Simulation summary

| Formula | Symmetry | System | Method | Remark | Highest optical phonon frequency at Γ [1/cm] | expt. |
|---|---|---|---|---|---|---|
| AlB2-type niobium diboride | - | - | optB86b-vdW | without LO-TO splitting | 791 | - |
| Hg7S6Se | Imm2, No. 44 | - | PET-OMat-S (machine-learned potential) | without LO-TO splitting | 256 | - |
| platinum(IV) sulfide | P-3m1, No. 164 | - | PBE+D3(BJ) | without LO-TO splitting | 332 | PtS2 (P-3m1): highest zone-centre phonon = 343 cm⁻¹ (film, Raman) |
| AlAuSSe | R3m, No. 160 | - | PET-OMat-S (machine-learned potential) | without LO-TO splitting | 333 | - |
| Sn3Se2Te | I4/mmm, No. 139 | - | DFT-PBE | without LO-TO splitting | 103 | - |
| sodium iodide | Fm-3m, No. 225 | -4.5% uniaxial strain along [111] | DFT-PBEsol | doubtful; without LO-TO splitting | 134 | NaI (Fm-3m): highest zone-centre phonon = 115 cm⁻¹ (film, far-infrared transmission) |
| HgPb2S2Te | P3m1, No. 156 | - | DFT-PBE | without LO-TO splitting | 210 | - |
| wurtzite AlSb | P63mc | - | DFT-PBEsol | without LO-TO splitting | 319 | AlSb (F-43m): highest zone-centre phonon = 319 cm⁻¹ (infrared reststrahlen reflectivity) |
| 1T-platinum diselenide | P-3m1, No. 164 | - | rev-vdW-DF2 | without LO-TO splitting | 219 | - |
| alpha-Ti | P63/mmc | -1.6% biaxial strain in the (0001) plane | SevenNet-0 (machine-learned potential) | without LO-TO splitting | 89 | - |
| GeSi7 | P-43m, No. 215 | +2% uniaxial strain along [111] | Tersoff (force field) | without LO-TO splitting | 523 | - |
| cubic strontium fluoride | Fm-3m, No. 225 | - | DFT-PBEsol | without LO-TO splitting | 284 | highest zone-centre phonon = 383 cm⁻¹ (fluorite, 300 K) |
| ZrHfN2 | P4/mmm, No. 123 | +0.8% biaxial strain in the (001) plane | DFT-PBEsol | without LO-TO splitting | 533 | - |
| Zn2Cd2MgTe5 | R3m, No. 160 | - | MACE-MPA-0 (machine-learned potential) | without LO-TO splitting | 257 | - |
| NaBiRu2O6 | R3 | - | MACE-MPA-0 (machine-learned potential) | without LO-TO splitting | 551 | - |
| BST50 | R3m, No. 160 | - | rigid-ion Morse (force field) | doubtful; without LO-TO splitting | 812 | - |
| chalcopyrite magnesium silicon phosphide | - | - | DFT-PBE | without LO-TO splitting | 465 | - |
| AgHgO | P4/mmm | - | DFT-r2SCAN | without LO-TO splitting | 489 | - |
| BaTe2 | I4/mcm | +1% biaxial strain in the (001) plane | DFT-r2SCAN | without LO-TO splitting | 178 | - |
| Nb3Ta2N5 | P-6m2, No. 187 | -0.75% biaxial strain in the (0001) plane | DFT-PBE | without LO-TO splitting | 609 | - |
| GeV2C2Sn | P3m1, No. 156 | - | MACE-MPA-0 (machine-learned potential) | without LO-TO splitting | 538 | - |
| SnIn2 | Fm-3m, No. 225 | - | DFT-PBEsol | without LO-TO splitting | 107 | - |
| wurtzite cadmium telluride | - | -1% biaxial strain in the (0001) plane | SevenNet-0 (machine-learned potential) | without LO-TO splitting | 131 | unstrained CdTe (F-43m): highest zone-centre phonon = 141 cm⁻¹ (Raman scattering) |
| Mo3Cr3CN5 | P3m1, No. 156 | - | MACE-MPA-0 (machine-learned potential) | without LO-TO splitting | 560 | - |
| γ-titanium aluminide | P4/mmm, No. 123 | -2.4% biaxial strain in the (100) plane | DFT-PBEsol | without LO-TO splitting | 331 | - |
| cubic magnesium germanide | - | - | DFT-PBEsol | without LO-TO splitting | 253 | - |
| WNbS2Se2 | P-6m2, No. 187 | - | GFN1-xTB (tight binding) | without LO-TO splitting | 433 | - |
| Li2AgSb | Fm-3m | - | RPBE | doubtful: differences from other cells or methods may come from unequal k-meshes, smearings or other settings; without LO-TO splitting | 310 | - |
| Ti2SnBaO6 | Amm2, No. 38 | - | SevenNet-l3i5+D3(BJ) (machine-learned potential) | without LO-TO splitting | 641 | - |
| TaScNO | P-6m2, No. 187 | - | MACE-MPA-0 (machine-learned potential) | without LO-TO splitting | 540 | - |
| α-quartz silicon dioxide | - | +2% uniaxial strain along [1-100] | rigid-ion Morse (force field) | without LO-TO splitting | 1051 | unstrained SiO2 (P3221): highest zone-centre phonon = 1157 cm⁻¹ (1.5 K, infrared reflectivity fit) |
| sulvanite-type copper tantalum telluride | - | - | DFT-r2SCAN | without LO-TO splitting | 224 | - |